Q: What does the RPA on the bulk modulus (on r²SCAN's orbitals) give for tetragonal ordered PtHg0.5Cd0.5 (P4/mmm, tetragonal)?
A: The RPA bulk modulus is 164 GPa.

Task: estimate the the RPA on the bulk modulus (on r²SCAN's orbitals) result for orthorhombic Ag5HgIn2 (Amm2, orthorhombic).
Answer: RPA bulk modulus 86 GPa

Task: estimate the the RPA on the bulk modulus (on r²SCAN's orbitals) result for hexagonal Nb3MoN4 (P-6m2, hexagonal).
Answer: RPA bulk modulus 338 GPa

Task: estimate the the RPA on the bulk modulus (on r²SCAN's orbitals) result for β-GeTe.
Answer: RPA bulk modulus 56 GPa
Measurements on GeTe (R3m) find a bulk modulus of 36.7 GPa (resonant ultrasound spectroscopy at room temperature).

Q: What does the RPA on the bulk modulus (on r²SCAN's orbitals) give for Re4Os5B (P-3m1)?
A: The RPA bulk modulus is 435 GPa.

Task: estimate the the RPA on the bulk modulus (on r²SCAN's orbitals) result for tetragonal Hf2TaWTc3Zn (P4mm, tetragonal).
Answer: RPA bulk modulus 207 GPa

Q: What does the RPA on the bulk modulus (on r²SCAN's orbitals) give for L12 ZrIr3?
A: The RPA bulk modulus is 291 GPa.

Q: What does the RPA on the bulk modulus (on r²SCAN's orbitals) give for rhombohedral Ti4VMoC3N3 (R3m, rhombohedral)?
A: The RPA bulk modulus is 294 GPa.

Task: estimate the the RPA on the bulk modulus (on r²SCAN's orbitals) result for c-BN.
Answer: RPA bulk modulus 392 GPa
In experiments on it, the bulk modulus is 401 GPa (zincblende, ceramic).

Task: estimate the the RPA on the bulk modulus (on r²SCAN's orbitals) result for tetragonal Be2AlPN4 (I-42m, tetragonal).
Answer: RPA bulk modulus 232 GPa

Task: estimate the the RPA on the bulk modulus (on PBEsol's orbitals) result for cubic Rb2NaScBr6 (Fm-3m, cubic).
Answer: RPA bulk modulus 20 GPa

Task: estimate the the RPA on the bulk modulus (on r²SCAN's orbitals) result for rhombohedral MgCu3ZnSi (R3m, rhombohedral).
Answer: RPA bulk modulus 111 GPa

Task: estimate the the RPA on the bulk modulus (on r²SCAN's orbitals) result for hexagonal ordered Ta0.5Nb0.5N (P-6m2, hexagonal).
Answer: RPA bulk modulus 347 GPa

Task: estimate the the RPA on the bulk modulus (on r²SCAN's orbitals) result for PbZr2O2 (I4/mmm).
Answer: RPA bulk modulus 136 GPa

Task: estimate the the RPA on the bulk modulus (on r²SCAN's orbitals) result for rock-salt TaC (Fm-3m, cubic).
Answer: RPA bulk modulus 342 GPa
In the lab, it shows a bulk modulus of 330 GPa.

Q: What does the RPA on the bulk modulus (on r²SCAN's orbitals) give for tetragonal RuAl3 (P42/mnm, tetragonal)?
A: The RPA bulk modulus is 114 GPa.

Task: estimate the the RPA on the bulk modulus (on r²SCAN's orbitals) result for monoclinic NiCuCd2Zn2 (C2/m, monoclinic).
Answer: RPA bulk modulus 109 GPa

Q: What does the RPA on the bulk modulus (on r²SCAN's orbitals) give for orthorhombic BiPtRh2O6 (Cmmm, orthorhombic)?
A: The RPA bulk modulus is 205 GPa.

Q: What does the RPA on the bulk modulus (on r²SCAN's orbitals) give for tetragonal CdTh5Se4 (I4/m, tetragonal)?
A: The RPA bulk modulus is 98 GPa.

Task: estimate the the RPA on the bulk modulus (on r²SCAN's orbitals) result for trigonal Sc4Nb2C3O3 (P-3m1, trigonal).
Answer: RPA bulk modulus 218 GPa

Task: estimate the the RPA on the bulk modulus (on r²SCAN's orbitals) result for tetragonal Ce2YPaO8 (I-4m2, tetragonal).
Answer: RPA bulk modulus 208 GPa

Q: What does the RPA on the bulk modulus (on r²SCAN's orbitals) give for Ge3N4 (I-42m)?
A: The RPA bulk modulus is 164 GPa.
In experiments on Ge3N4 (Fd-3m), the bulk modulus is 254 GPa (room-temperature compression curve).

Task: estimate the the RPA on the bulk modulus (on r²SCAN's orbitals) result for rhombohedral Zr2Ta3W (R-3m, rhombohedral).
Answer: RPA bulk modulus 169 GPa

Task: estimate the the RPA on the bulk modulus (on r²SCAN's orbitals) result for hexagonal MoAl5 (P6322, hexagonal).
Answer: RPA bulk modulus 116 GPa

Task: estimate the the RPA on the bulk modulus (on r²SCAN's orbitals) result for tetragonal AgIn2AsS2 (I-4m2, tetragonal).
Answer: RPA bulk modulus 62 GPa

Q: What does the RPA on the bulk modulus (on r²SCAN's orbitals) give for WRe4C2N (P-6m2)?
A: The RPA bulk modulus is 402 GPa.

Q: What does the RPA on the bulk modulus (on r²SCAN's orbitals) give for zircon ScVO4?
A: The RPA bulk modulus is 167 GPa.
Measurements on it find a bulk modulus of 178 GPa (zircon, 300 K, high-pressure powder XRD).

Task: estimate the the RPA on the bulk modulus (on r²SCAN's orbitals) result for orthorhombic Y3Cu4 (Immm, orthorhombic).
Answer: RPA bulk modulus 74 GPa

Q: What does the RPA on the bulk modulus (on r²SCAN's orbitals) give for cubic SnP?
A: The RPA bulk modulus is 86 GPa.

Task: estimate the the RPA on the bulk modulus (on r²SCAN's orbitals) result for tetragonal AgAu6Zn2Al (P4/mmm, tetragonal).
Answer: RPA bulk modulus 151 GPa

Q: What does the RPA on the bulk modulus (on r²SCAN's orbitals) give for orthorhombic Ca2BiO4 (Pbam, orthorhombic)?
A: The RPA bulk modulus is 108 GPa.

Task: estimate the the RPA on the bulk modulus (on r²SCAN's orbitals) result for MgZn2GaN3 (R3m).
Answer: RPA bulk modulus 156 GPa